Simulation summary

Compound  Space group  System  Method  Remark  Result  measured
CoMoO5P  Pnma  -  a study of an altermagnet's splitting in HSE06 (with r2SCAN+U's k-mesh correction)  from a coarse k-mesh  average altermagnetic spin splitting (HSE06) 0.010 eV  -
Mn3NiS4  Fmm2  -  r2SCAN+rVV10  -  E_form -0.90 eV/atom  -
Ta2HfNiO8  P2  -  PBE  -  E_hull (compound itself excluded from the hull) 55 meV/atom; cohesion energy 6.97 eV/atom  -
U2PS  C2/c  -  r2SCAN  -  maximum on-site magnetic moment 2.27 μB; absolute value of the spin polarization at E_F 10 %  -
thallous perrhenate  Cmcm  -  HSE06  -  calculated minimum direct band gap 4.51 eV  -
RuMnLaO6  P312  -  r2SCAN  -  maximum on-site magnetic moment 2.45 μB; net magnetization 0.00 T; energy advantage of parallel spin alignment over the best alternative arrangement -76 meV per magnetic atom  -
BaGa2SnSe6  P1  -  HSE06  -  calculated E_gap 2.51 eV  BaGa2SnSe6 (trigonal, R3): band gap 1.95 eV
Mn4AsCl5  P2/m  -  r2SCAN+U+rVV10  -  maximum on-site magnetic moment 4.42 μB; net magnetization 0.00 T; energy advantage of parallel spin alignment over the best alternative arrangement -44 meV per magnetic atom  -
SnInTh  I4_1/amd  -  PBE  -  average volume per atom 27.9 A^3/atom  -
CsFeF3  I4/mcm  -  r2SCAN+U  -  average volume per atom 15.7 A^3/atom  CsFeF3 (P63/mmc): volume 16.31 Å³/atom (diffraction)
Mn5Li2As4  I-42m  -  HSE06  -  calculated minimum direct band gap 1.70 eV  -
ScNa4O2F3  R-3m  element: Na, temperature: 800, vacancies: 2  PET-MAD, by classical dynamics  an upper limit  log10 of the Na tracer diffusion coefficient (or its upper bound) at 800 K with 2% Na vacancies, from MD with a universal interatomic potential -7.65 cm²/s; base-10 logarithm of the sodium ion conductivity (or its upper limit) at 800 K with 2% vacancies on the sodium sublattice from molecular dynamics using a universal machine-learning potential -2.57 S/cm  -
RuCrMg2O6  R3  -  r2SCAN+U  -  maximum on-site magnetic moment 2.37 μB; net magnetization 0.00 T; energy advantage of parallel spin alignment over the best alternative arrangement -59 meV per magnetic atom  -
CdMgSe2  I-42d  -  r2SCANh  -  net magnetic moment μ 0.00 μB per atom  -
ZnRu2O6  P42/mnm  -  r2SCAN  -  maximum on-site magnetic moment 1.25 μB; net magnetization 0.00 T; energy advantage of parallel spin alignment over the best alternative arrangement -167.1 meV per magnetic atom  -
AgLuBr4  P2/c  -  r2SCAN+rVV10  -  average volume per atom 29.3 A^3/atom  -